DFT results

When distorted infinite-layer CaFeO$_{2}$(001) is calculated with r²SCAN, the surface energy is 1.1 J/m².

When Heusler Cu2InPr is calculated with r²SCAN, the width of the hyperbolic range of photon energy is 0.00 eV, the chroma C* is 8, the lightness L* is 78, the redness a* is -3, the yellowness b* is 7 and the least plasma energy over polarisations is 4.30 eV.

When BaMg$_{2}$O$_{3}$ (space group Immm) is calculated with derived from AMSET without the carriers' screening of phonons (r2SCAN's bands fitted to HSE06's, with spin-orbit coupling), and from the phonons' Boltzmann equation (r2SCAN), the peak figure of merit with electrons at 900 K for the lattice scaled from 300 K is 0.0706.

When yttrium cyanamide (space group R$\bar{3}$c) is calculated with r²SCAN, the ratio of r2SCAN's gap to the mean electron mass is 2.64 eV/mₑ.

We ran r²SCAN on Fe$_{2}$Co$_{3}$Al (space group P$\bar{3}$m1) and found that its largest atomic moment is 3.00 μB, its magnetisation is 1.70 T, its size of the spin polarisation at Fermi level is 100 % and its lead of parallel spins over the best other order is 141 meV per magnetic atom.

When Mn5Ga (space group Cmmm) is calculated with r²SCAN, the ratio of the second-greatest to the greatest of the three principal plasma energies is 0.99, the share of sunlight that a flat surface absorbs is 45 %, the transmittance of daylight through a film 10 nm thick is 34 %, the plasmonic quality −ε1/ε2 at 633 nm is 0.00, the reflectance at 633 nm is 47 % and the contrast of the reflectance between polarisations at 633 nm is 7 points.

We ran r²SCAN on Cs$_{3}$SCl (space group Pnma) and found that its volume is 48 Å³ per atom.

When MgZr4N5 (space group C2/m) is calculated with r²SCAN, the contrast of the reflectance between polarisations at 555 nm is 15 points.

We ran r2SCAN+rVV10 on LaSc$_{3}$S$_{6}$(30$\bar{1}$) (space group P2$_{1}$/m) and found that its surface energy is 0.7 J/m².

When Ba$_{4}$Ge$_{2}$Te$_{5}$Se$_{3}$ (space group P1) is calculated with an optimally tuned hybrid (PBE-based), the tuned share of exact exchange at short range is 32.7 % and the spread of the Wannier function that it's tuned on is 3.23 Å².

When Ti$_{3}$ZnO(211) (space group Pm$\bar{3}$m) is calculated with r²SCAN, the surface energy is 1.9 J/m².

We ran Boltzmann equation in r2SCAN on Sc$_{4}$Ga$_{2}$O (space group I4/mmm) and found that its share of the lattice thermal conductivity that is tunnelling between modes at 300 K by the Boltzmann equation in r2SCAN is 2.29 % and its mean width of the phonons, as a share of their frequency, at 300 K by the Boltzmann equation in r2SCAN is 1.28 %.

We ran r2SCAN+rVV10 on K3LiP2O7 (space group C2221) and found that its volume is 14 Å³ per atom.

When rhombohedral barium metatitanate is calculated with r2SCAN with the gap of HSE06, with independent particles, the highest principal long-wave refractive index is 2.22 and the energy of the single oscillator that stands for its dispersion is 7.9 eV.

We ran r2SCANh on zirconium orthogermanate (space group I4$_{1}$/a) and found that its formation energy is -2.8 eV per atom.

When Fe2MnAl (space group I4/mmm) is calculated with r²SCAN, the width of the hyperbolic range of photon energy is 0.00 eV, the chroma C* is 5, the lightness L* is 79, the redness a* is 5, the yellowness b* is -1 and the least plasma energy over polarisations is 1.74 eV.

When the (110) surface of Tl2MnSnSe4 (space group I-42m) is calculated with r²SCAN, the ionization potential is 4.9 eV.

When cementite-type triiron boride(120) is calculated with r²SCAN, the surface energy is 2.9 J/m².

When cadmium carbodiimide (space group R$\bar{3}$m) is calculated with HSE06, the net magnetic moment is 0.0 μB per atom.

We ran r²SCAN on ordered Mg$_{0.4}$Zn$_{0.6}$Se(42$\bar{1}$) (space group C2) and found that its surface energy is 0.5 J/m².

When Dy2O2(CO3) (space group Cmcm) is calculated with HSE06, the lattice thermal conductivity along a at 300 K by the Boltzmann equation in HSE06 is 3.35 W/(m K), the lattice thermal conductivity along b at 300 K by the Boltzmann equation in HSE06 is 2.93 W/(m K), the lattice thermal conductivity along c at 300 K by the Boltzmann equation in HSE06 is 3.25 W/(m K), the free path beyond which half of the heat is carried at 300 K by the Boltzmann equation in HSE06 is 16.5 nm, the mean lattice thermal conductivity with one isotope of each element at 300 K by the Boltzmann equation in HSE06 is 3.19 W/(m K) and the share of the heat-carrying phonons' scattering that is by four-phonon collisions at 300 K by the Boltzmann equation in HSE06 is 16.8 %.

When Sm4O4Se3 (space group Amm2) is calculated with HSE06 (remark: 4f levels left out), the theoretical least direct gap is 2.17 eV and the theoretical band gap with spin-orbit coupling is 2.12 eV. In experiments on it, the band gap is 1.9 eV (diffuse reflectance).

When LiZrSb (space group P4/nmm) is calculated with r2SCAN+D4, the formation energy is -0.7 eV per atom.

We ran r²SCAN on Tl$_{2}$PdSe$_{2}$(100) (space group Pbam) and found that its surface energy is 0.3 J/m².

When SrZn (space group Cmcm) is calculated with r²SCAN, the formation energy is -0.2 eV per atom.

When clinopyroxene magnesium metagermanate is calculated with an optimally tuned hybrid (PBE-based), the tuned share of exact exchange at short range is 32.2 % and the spread of the Wannier function that it's tuned on is 0.86 Å².

When ordered Sc$_{3.5}$In$_{1.5}$N (space group Cmmm) is calculated with HSE06, the theoretical band gap is 0.0 eV.

When ZrOTe (space group P4/nmm) is calculated with an optimally tuned hybrid (PBE-based), the tuned share of exact exchange at short range is 27.0 % and the spread of the Wannier function that it's tuned on is 3.30 Å².

When Sr3InRhO6 (space group R-3c) is calculated with r2SCAN+rVV10, the formation energy is -2.4 eV per atom.

We ran AMSET (on r2SCAN's bands) on monocalcium dialuminate (space group C2/c) (wavelength: 193, thickness: 2000, diameter: 80, bias: 5, gap: HSE06, bands: semilocal, hole mobility: 1.5) (remark: with an input set by hand) and found that its mobility of electrons in the photodiode is 41.3 cm²/(V s).

We ran r²SCAN on skutterudite iron triantimonide and found that its net magnetic moment is 0.0 μB per atom.

When Ba$_{3}$Al$_{3}$P$_{5}$ (space group R$\bar{3}$c) is calculated with r2SCAN+rVV10, the lattice thermal conductivity in its best direction at 300 K by the Boltzmann equation in r2SCAN is 1.63 W/(m K).